r2SCAN predicts that Ir7Pt in Cmmm has a mean atomic volume of 14 Å^3/atom.

PBEsol gives tetragonal Co1 Cu2 Pt1 in P4mm a magnetic moment per atom of 0.5 Bohr magnetons per atom.

PET-OMAD-S (machine-learned potential) predicts that tetragonal BaFe2As2 in I4/mmm (+2% biaxial strain in the (001) plane) has an energy relative to the unstrained structure of 6.949 meV/atom and a mean in-plane normal stress in the tension-positive convention of 2.493 GPa.

r2SCAN predicts that KLaTi2O6 in Fm-3m has a heat of formation of -3.3 eV/atom.

r²SCAN+D3(BJ) gives trigonal S1 Se1 Ti1 in P3m1 (cell parameters taken from HfSSe) a C13 of -1.02 GPa, a C33 of 12.55 GPa, a C44 of 8.23 GPa and a ν_VRH of 0.101.

PBE gives rhombohedral Mg1 N2 Zr1 in R-3m a mean atomic volume of 12 Å^3/atom.

LDA predicts that HfS2 in I-42d has a mean atomic volume of 25 Å^3/atom.

LDA predicts that alpha-cristobalite SiO2 in P4_12_12 has a heat of formation of -3.0 eV/atom. Measurements on it find a formation enthalpy of -215.95 kcal/mol (β-cristobalite, 298 K, low-temperature form, below 523 K).

PBE gives tetragonal Ba1 Ni1 S2 in P4/nmm (-1% uniaxial strain parallel to [001]) an average DOS within approximately ±0.2 eV of the Fermi level of 0.498 states/eV per atom, an energy relative to the unstrained structure of 0.794 meV/atom and a uniaxial normal stress (compression negative) of -1.037 GPa.

MACE-MPA-0 (machine-learned potential) predicts that rhombohedral Al3 As3 B2 Sb2 in R3m has a mean atomic volume of 22 Å^3/atom.

PET-MAD-S 1.6 (machine-learned potential) gives trigonal Cd1 Hg1 S3 Zn1 in P3m1 a Hill-averaged shear modulus G_H of 18.19 GPa, an aggregate Young's modulus Y (VRH) of 49.60 GPa, a C11 of 85.43 GPa, a C12 of 46.78 GPa, a C13 of 43.63 GPa and a C33 of 109.1 GPa.

rigid-ion Morse (force field) predicts that rhombohedral Al2 O3 in R3m (uniaxially strained by +2.4% along [0001], zero transverse strain) has an energy relative to the unstrained structure of 5.335 meV/atom and a uniaxial normal stress (compression negative) of 7.761 GPa.

PBEsol gives trigonal C1 Ti1 W1 in P3m1 (remark: without LO-TO splitting) a top zone-centre optical mode of 689 1/cm.

GW (G0W0 from PBEsol) predicts that trigonal Cd3 Hg1 S2 Se2 in P3m1 has a calculated E_gap of 0.8 eV.

PBEsol predicts that hexagonal Ag2 Co3 Eu1 in P6/mmm has a magnetic moment per atom of 1.8 Bohr magnetons per atom.

SevenNet-0 (machine-learned potential) gives monoclinic HfO2 in P21/c (+0.75% biaxial strain in the (001) plane) a mean atomic volume of 12 Å^3/atom. Experimentally, unstrained HfO2 (P21/c) has a volume of 11.53 Å³/atom (diffraction).

r2SCAN predicts that orthorhombic Cd3 Hg3 Se8 Zn2 in Cmm2 has a mean atomic volume of 27 Å^3/atom.

rev-vdW-DF2 gives hP12-WB2 in P63/mmc (-2.4% biaxial strain in the (10-10) plane, other dimensions held) an average DOS within approximately ±0.4 eV of the Fermi level of 0.252 states/eV per atom.

r2SCAN predicts that tetragonal S3 W1 in P4/ncc has a direction-averaged hole mass m_h (harmonic mean) of 1.007 m_e.

PBEsol predicts that Mn2CoNiGe2 in P-6m2 (-1% biaxial strain in the (0001) plane) has a magnetic moment per atom of 0.9 Bohr magnetons per atom.

r2SCAN gives monoclinic C1 N3 Nb2 Ta2 in Cm (uniaxially strained by +3% along [100], zero transverse strain) a mean distance to the closest neighbouring atom of 2.178 Å, a minimum first-shell distance around N of 2.210 Å and a maximum first-shell N–neighbour separation r_max of 2.374 Å.

r2SCAN gives cubic Cd1 Hg2 Sr1 in Fm-3m an average DOS within approximately ±0.2 eV of the Fermi level of 0.477 states/eV per atom and an average v_F of 8.851 10⁵ m/s.

PBE gives orthorhombic Co1 Ir1 Ru1 Ta1 in Pmmm a heat of formation of -0.4 eV/atom.

PBE gives rhombohedral Al2 O6 Pb1 Zr1 in R32 a cell length a of 5.344 Å, a c-axis lattice parameter of 13.06 Å, a mass per unit volume of 6.912 g/cm^3 and a mean distance to the closest neighbouring atom of 1.991 Å.

PET-MAD-S 1.6 (machine-learned potential) gives monoclinic Al3 Mg10 Sn1 in Cm (remark: without LO-TO splitting) a top zone-centre optical mode of 317 1/cm.

PBEsol gives monoclinic Mg1 O4 Zn3 in Cm (at 5 gigapascals) a mean atomic volume of 11 Å^3/atom.

PET-MAD-S 1.6 (machine-learned potential) predicts that HfN in F-43m has an energy difference ΔE vs. the rock salt (B1) structure of 250.2 meV/atom.

LDA predicts that rhombohedral Cd1 Mn1 Te2 in R3m (remark: not the ground state) has a magnetic moment per atom of 1.2 Bohr magnetons per atom.

HSEsol gives a 2D slab of Br1 Cl1 Co1 (biaxial strain ε_∥ = +1%) a magnetic moment per atom of 1.0 Bohr magnetons per atom.

PBEsol gives cubic Ba1 Hf1 O6 Sr1 Ti1 in F-43m (-0.8% biaxial strain parallel to (001)) an energy relative to the unstrained structure of 2.236 meV/atom and a mean in-plane normal stress in the tension-positive convention of -3.211 GPa.

MACE-MPA-0 (machine-learned potential) predicts that rhombohedral Li2 Pd3 S1 Se8 in R-3m has a mean atomic volume of 22 Å^3/atom.

LDA predicts that Pb4SSeTe2 in R3m (+2% biaxial strain in the (0001) plane) (remark: doubtful: the gap is so narrow that the bands may be inverted) has a conduction-band effective mass of 0.12 m_e.